## Hg$_{2}$VO$_{3}$ (mercury vanadium oxide) (space group P-1, triclinic), carriers: holes
HSE06 with spin-orbit coupling where it matters, averaged at 300 K, over all directions results
mean hole mass in HSE06: 0.60 mₑ

## intermetallic CaY$_{2}$Au$_{6}$ (space group I4/mmm, tetragonal)
r2SCAN results
density: 12.33 g/cm³
energy above competing phases: 23 meV/atom
cohesive energy: 4.25 eV/atom
states at Fermi level: 0.35 per eV per atom

## Li3SmI6 (space group C2/m)
r²SCAN+rVV10 results
volume: 33.8 Å³/atom

## IrPTe (space group R3, rhombohedral)
HSE06 results
computed band gap: 1.47 eV

## NiAs-type ScTe (space group P6$_{3}$/mmc, hexagonal)
r2SCAN results
density: 5.57 g/cm³
energy above competing phases: -12 meV/atom
cohesive energy: 4.48 eV/atom
states at Fermi level: 0.69 per eV per atom
experiment: density 5.65 g/cm³ (hexagonal, 298 K)

## ZrSnSe$_{3}$ (zirconium tin selenide) (space group R-3, rhombohedral)
r²SCAN+rVV10 results
density: 5.41 g/cm³
energy above competing phases: 99 meV/atom
cohesive energy: 4.55 eV/atom

## Br$_{2}$Ca$_{2}$O$_{4}$SiSn (space group P-1, triclinic)
r²SCAN+rVV10 results
bulk modulus: 37 GPa

## Nb3W (space group Cmme), spin-orbit: if heavy
Eliashberg theory (on r²SCAN's linear response, with PBEsol's spin-orbit correction) results
coherence length without defects in r2SCAN, with any correction for spin-orbit coupling: 26 nm
spread of the superconducting gap over the Fermi surface in r2SCAN, with any correction for spin-orbit coupling: 49 %
product of λ and the phonons' mean square energy in r2SCAN, with any correction for spin-orbit coupling: 325 meV²

## ClF$_{8}$P (space group Pcca, orthorhombic), (012) surface plane
r²SCAN+rVV10 results
surface energy: 0.20 J/m2

## FGeO$_{3}$Tb (space group Cmc2$_{1}$, orthorhombic)
r2SCAN results
volume: 11.3 Å³/atom

## LaFe4P12 (space group Im-3)
r2SCAN results
bulk modulus: 164 GPa
experiment: bulk modulus 150 GPa (powder, high-pressure synchrotron XRD)

## LiInSi2N4 (space group I-4)
r2SCAN results
magnetic moment: 0.00 μB/atom